DFT results

TiHfCN (R3m)
functional: PBE
remark: doubtful: it includes the strain energy of another functional's geometry
ΔEf: -1.3 eV per atom

wurtzite ZnS, (101̄0) slab, 16.2 Å slab
functional: LDA
E_surf: 0.6 J m-2

Ba2SrSnHf4O12 (I4/mmm)
functional: PBE
mean atomic volume: 14 Å3/atom

KLi₂PS₄ (I4̄2m), neutral S antisite on the P site (S_P), simulation box of 32 atoms
functional: r2SCAN
average outward displacement of the defect's nearest neighbors: 0.095 Å
greatest distance moved by any host atom: 0.095 Å

ordered Ga₀.₅Al₀.₅As (P3m1), (112̄0) slab, 6.0 Å slab
functional: PBEsol
calculated minimum direct energy gap: 1.262 eV

Sr2Pb2O3S (Fmm2)
functional: rev-vdW-DF2
cell parameter a: 7.688 Å
unit cell dimension b: 10.50 Å
c-axis lattice parameter: 8.390 Å

TaVP₂ (Imm2)
functional: PBEsol
shear modulus (VRH average): 118.9 GPa
Young's modulus E in the Hill approximation: 298.4 GPa

A7 Sb, (112̄0) slab, 6.6 Å slab
functional: revPBE+D3(BJ)
ionization potential: 4.4 eV

ordered In₀.₆Al₀.₄As₀.₄Sb₀.₆ (Imm2), (100) slab, 6.7 Å slab
functional: PBE
average nearest-neighbor distance: 2.660 Å
film thickness measured between the outermost atomic centers: 5.165 Å
minimum nearest-neighbour distance: 2.473 Å

Sc₂Ni₂In (P4/mbm)
functional: PET-OMat-S (machine-learned potential)
mean atomic volume: 17 Å3/atom

ScH₂Cl (P6/mmm), (112̄0) slab, 7.1 Å slab
functional: r2SCAN
ionization potential: 5.6 eV

Ge₂SiC (Pmn2₁), (100) slab, 7.7 Å slab
functional: PBEsol
work function Φ: 4.7 eV

SrPd₂As₂ (I4/mmm), (100) slab, 6.7 Å slab
functional: PBE
density of states N(E) averaged over approximately EF ± 0.2 eV: 0.487 states/eV per atom

ZnSiN2 (R3m), neutral Cu interstitial, 28-atom cell
functional: PBE
greatest distance moved by any host atom: 0.225 Å

NiSi2 (Fm-3m), (111) surface, 6.2 Å film
functional: PBEsol
DOS(EF): 0.571 states/eV per atom

rock-salt SnP (Fm-3m)
functional: PBE
density of states N(E) averaged over approximately EF ± 0.4 eV: 0.341 states/eV per atom

Cr₂CN (P3̄m1)
functional: PBE
remark: doubtful
density of states N(E) averaged over approximately EF ± 0.2 eV: 0.849 states/eV per atom
largest single-site spin moment (m_max): 1.183 μB

CoNiAl₂ (P4/mmm), (110) slab, 4.0 Å slab
functional: PBEsol
density of states N(E) averaged over approximately EF ± 0.2 eV: 0.822 states/eV per atom

MnSe (R3̄m), Sb dopant on a Mn site (Sb_Mn), on 1 of 14 sublattice sites
functional: r2SCAN
total magnetization of the cell: 4 μB
largest single-site spin moment (m_max): 4.357 μB

Heusler MnFe₂Si
functional: PET-OMat-S (machine-learned potential)
mean atomic volume: 11 Å3/atom
experimental value: volume 10.92 Å³/atom (diffraction)

FeGeSi (Ima2), (010) slab, 5.7 Å slab
functional: PBEsol
net spin moment: 0.3 μB/atom

Ti₂NbCN₂ (Immm)
functional: TPSS
density of states N(E) averaged over approximately EF ± 0.4 eV: 0.358 states/eV per atom

cubic SrTiO₃, La dopant on a Sr site (La_Sr), on 1 of 8 sublattice sites
functional: r2SCAN
remark: doubtful
total magnetization of the cell: 0.178 μB
largest single-site spin moment (m_max): 0.023 μB

layered LiCoO₂
functional: PBE
cell parameter a: 2.849 Å
c-axis lattice parameter: 14.03 Å
calculated density: 4.945 g/cc
average nearest-neighbor distance: 1.977 Å
minimum nearest-neighbour distance: 1.933 Å
experimental value: a = 2.816, c = 14.05 Å (layered α-NaFeO2 type (HT), powder, hydrothermally synthesised, XRD), density 5.05 g/cm³ (layered rhombohedral)

Na₂ZnS₂ (Ibam)
functional: PBE
cell parameter a: 6.459 Å
unit cell dimension b: 11.17 Å
c-axis lattice parameter: 5.961 Å

Ba₂AlNbO₆ (P4/mmm)
functional: PBEsol
remark: doubtful
electron effective mass m*: 0.41 m_e

LiNbO₂ (P6₃/mmc), (112̄0) slab, 7.2 Å slab
functional: SevenNet-l3i5 (machine-learned potential)
E_surf: 1.9 J m-2

MnS, thin (001)-oriented layer, thickness of about 12 Å, with substitution of the outermost Mn by Cd
functional: RPBE
calculated energy gap: 0.0 eV

AgGaAsBr (Cc), (010) surface, 4.2 Å film
functional: WC
remark: doubtful: it includes the strain energy of another functional's geometry
E_surf: 0.2 J m-2

ordered Ta₀.₂₅Nb₀.₇₅ (Fm3̄m), (110) slab, 11.6 Å slab
functional: PBEsol
average nearest-neighbor distance: 2.770 Å
film thickness measured between the outermost atomic centers: 9.086 Å
minimum nearest-neighbour distance: 2.747 Å

Mg3Zn2O5 (C2/m)
functional: rigid-ion Morse (force field)
remark: without LO-TO splitting
highest optical phonon frequency at Γ: 665 1/cm

VPt₂, thin (001)-oriented layer, thickness of about 13 Å, with substitution of the outermost Pt by Ni
functional: PBE
net spin moment: 0.2 μB/atom